First-principles data

## K2Mn(SO4)2·2H2O in P-1
vdW-DF-cx results
spin moment of Mn: 4.17 μB

## lead manganese oxide (Pb2MnO4) in No. 114
GGA-PBE results
spin moment of Mn: 2.35 μB

## ZnMn2O4 in I41/amd
PBE+D3 results
spin moment of Mn: 3.08 μB

## manganese bromide (MnBr2) in No. 164
r²SCAN+D4 results
spin moment of Mn: 4.50 μB
experimental value: ordered moment = 5 μB (CdI2 type, for Mn)

## AlB2-type MnB2
r²SCAN results
spin moment of Mn: 2.90 μB
experimental value: ordered moment = 2.6 μB (powder, for Mn, neutron diffraction)

## cubic perovskite TlMnCl3 in No. 221
BEEF-vdW results
spin moment of Mn: 4.37 μB
experimental value: TlMnCl3 (phase not stated): ordered moment = 4.7 μB (for Mn, 77 K)

## L12 Mn3Ir in No. 221
HSE results
spin moment of Mn: 4.26 μB
experimental value: ordered moment = 2.6 μB (L12 (AuCu3 type), for Mn)

## manganese vanadium oxide (MnV2O4) in No. 227
revTPSS results
spin moment of Mn: 3.74 μB
spin moment of V: 1.39 μB
experimental value: ordered moment = 4.2 μB (for Mn, roughly, at 5 K, by neutron diffraction, on a powder), ordered moment = 1.3 μB (for V, roughly, at 5 K, by neutron diffraction, on a powder)

## thortveitite-type Mn2P2O7 in No. 12
B3LYP results
spin moment of Mn: 4.26 μB

## Mn2SiO4 in No. 62
PBE+U results
spin moment of Mn: 4.25 μB
experimental value: ordered moment = 5 μB (orthorhombic, for Mn, 4.2 K)

## Heusler Mn2VAl in No. 225
rev-vdW-DF2 results
spin moment of Mn: 1.32 μB
spin moment of V: 0.66 μB
experimental value: ordered moment = 1.5 μB (L21, for Mn, 298 K, neutron powder diffraction), ordered moment = 0.9 μB (for V, by neutron diffraction)

## scacchite (MnCl2) in R-3m
AM05 results
remark: it relaxed far from the starting structure
spin moment of Mn: 4.32 μB

## helvine (Be3Mn4Si3O12S)
HSE results
spin moment of Mn: 4.11 μB

## marokite (CaMn2O4)
r²SCAN+U results
spin moment of Mn: 3.29 μB
experimental value: ordered moment = 3.6 μB (orthorhombic, for Mn, 4.2 K)

## Heusler Mn2VGa in Fm-3m
HSE results
spin moment of Mn: 3.95 μB
spin moment of V: 2.48 μB
experimental value: ordered moment = -1.28 μB (for Mn, 295 K, neutron diffraction at room temperature), ordered moment = 0.71 μB (for V, 295 K, neutron diffraction at room temperature)

## mullite-type BiMn2O5
revTPSS results
spin moment of Mn: 3.04 μB

## terbium manganese oxide (TbMnO3) in No. 62
revTPSS results
remark: 4f moments left out
spin moment of Mn: 3.06 μB
experimental value: ordered moment = 3.9 μB (single crystal, for Mn, 15 K, neutron diffraction)

## Heusler Pd2MnSn
B3LYP results
spin moment of Mn: 4.39 μB
experimental value: ordered moment = 4.2 μB (for Mn)

## barium manganese oxide (BaMnO3) in No. 186
LDA results
spin moment of Mn: 1.96 μB
experimental value: BaMnO3 (hexagonal, P63/mmc): ordered moment = 3 μB (for Mn, 1.8 K)

## La4Cu6MnS10 in P-1
revTPSS results
spin moment of Mn: 4.19 μB

## MnSO4 in Cmcm
r²SCAN0 results
spin moment of Mn: 4.28 μB
experimental value: ordered moment = 4.8 μB (for Mn, 4.2 K, neutron powder diffraction)

## crednerite CuMnO2
RPBE results
spin moment of Mn: 3.18 μB
experimental value: ordered moment = 3.03 μB (for Mn, 4 K, neutron powder diffraction)

## Heusler Ru2MnGe
MS2 results
spin moment of Mn: 3.05 μB
experimental value: ordered moment = 3.8 μB (for Mn, neutron diffraction)

## barium manganese phosphide (BaMn2P2) in No. 139
r²SCAN+D3 results
spin moment of Mn: 3.66 μB
experimental value: ordered moment = 4.2 μB (ThCr2Si2-type tetragonal, powder, for Mn, neutron diffraction)

## pyrophanite (MnTiO3) in No. 148
revPBE+D3 results
remark: D3 may have made this false
spin moment of Mn: 3.92 μB
experimental value: ordered moment = 4.55 μB (I, for Mn, neutron diffraction)

## Heusler Cu2MnIn
rVV10 results
spin moment of Mn: 3.56 μB

## manganese boride (MnB4) in No. 14
MS2 results
spin moment of Mn: 0.45 μB

## cesium potassium manganese fluoride (Cs2KMnF6) in No. 225
revTPSS results
spin moment of Mn: 3.21 μB

## spinel MnFe2O4
r²SCAN results
spin moment of Mn: 3.68 μB
spin moment of Fe: 3.86 μB
experimental value: ordered moment = 4.6 μB (spinel, for Mn, 4.2 K, tetrahedral A site, neutron diffraction), ordered moment = 4.6 μB (spinel, for Fe, 4.2 K, octahedral B site, neutron diffraction)

## ScMn2 Laves phase
HSE results
spin moment of Mn: 4.20 μB

## Mn2ZnAs2 in P-3m1
vdW-DF2 results
remark: it relaxed far from the starting structure
spin moment of Mn: 3.15 μB

## intermetallic MnGa4 in No. 229
revPBE results
spin moment of Mn: 1.31 μB
experimental value: ordered moment = 0.8 μB (cubic PtHg4 type, for Mn, 1.5 K, neutron powder diffraction)